First-principles data

vdW-DF2 predicts that As2AuIn [C2/m, #12] ((001)-plane biaxial strain: +1.6%, cell clamped out of plane) has a calculated E_gap of 0.0 eV.
HSE06 hybrid DFT gives hcp elemental ruthenium [P63/mmc, #194] (-1.6% biaxial strain parallel to (0001)) a calculated E_gap of 0.0 eV. Measurements on unstrained Ru (P63/mmc) find a band gap of 0 eV (a metal, no gap).
HSE06 hybrid DFT predicts that InPS2 [R-3m, #166] has a calculated E_gap of 0.0 eV.
r2SCAN meta-GGA gives ordered In0.5Ga1.5Sb1.5As3.5 [R3m, #160] (remark: doubtful: it relaxed to a cell whose proportions differ from the given one's by over 8%) a calculated E_gap of 0.0 eV.
r²SCAN0 gives C8H14O4 [P1, #1] (remark: doubtful: the cell may not be fully relaxed) a calculated E_gap of 7.9 eV.
r2SCAN meta-GGA gives In2Pt [I4/mcm, #140] a calculated E_gap of 0.0 eV.
PBE0 predicts that MnNiV2O7 [C2] (-4.5% uniaxial strain along [001]) (remark: not the ground state) has a calculated E_gap of 3.0 eV.
HSE06 hybrid DFT predicts that Cd3MnS3Se [Amm2, #38] ((001)-plane biaxial strain: +2%, cell clamped out of plane) has a calculated E_gap of 1.8 eV.
GW (G0W0@HSE06) gives AlAs6BGa4 [P3m1, #156] (fixed Ga4AlBP6 cell) a calculated E_gap of 1.2 eV.
vdW-DF-cx gives Fe4IrTi [F-43m, #216] (under uniaxial strain of +2.4% in the [001] direction) a calculated E_gap of 0.0 eV.
r²SCANh predicts that ordered Cd0.8Hg0.2S0.2Te0.8 [Cm, #8] has a calculated E_gap of 1.2 eV.
HSE06 hybrid DFT predicts that AgF6HoRb2 [I4/m, #87] has a calculated E_gap of 4.8 eV.
GGA-PBEsol predicts that InLa3Mg2 [Cmmm, #65] has a calculated E_gap of 0.0 eV.
HSE06 hybrid DFT predicts that In6Pd [P4/mmm, #123] has a calculated E_gap of 0.0 eV.
r2SCAN meta-GGA predicts that stannous selenide [I4/m, #87] (pressure: 2 GPa) has a calculated E_gap of 0.7 eV. In the lab, SnSe (orthorhombic (GeS-type, Pnma)) at ambient pressure shows a band gap of 0.89 eV (single crystal, 300 K, optical absorption).
GGA-PBEsol gives Sr3ZrTi2O9 [P-3m1] (on the lattice of Ba3ZrTi2O9) a calculated E_gap of 2.1 eV.
HSE06 hybrid DFT predicts that AuCu [Pm-3m] (-2.4% biaxial strain in the (001) plane) has a calculated E_gap of 0.0 eV.
SOGGA11 predicts that Cs2I6Mo [P-3m1, #164] has a calculated E_gap of 0.0 eV.
DFT-LDA predicts that O3PbRu [P21/m, #11] has a calculated E_gap of 0.4 eV.
PBEsol+D3 predicts that Br2La2Sn [R-3m, #166] (-1% biaxial strain parallel to (0001)) has a calculated E_gap of 0.0 eV.
HSE06 hybrid DFT gives Re2AlGaSi2 [P21/m] a calculated E_gap of 1.0 eV.
r2SCAN meta-GGA gives divanadium nitride [I41/amd, #141] a calculated E_gap of 0.0 eV.
HSE06+D3 gives C6N12O16 [P21/c, #14] a calculated E_gap of 4.2 eV.
r2SCAN meta-GGA gives AuIn4Pd5 [P4/mmm, #123] a calculated E_gap of 0.0 eV.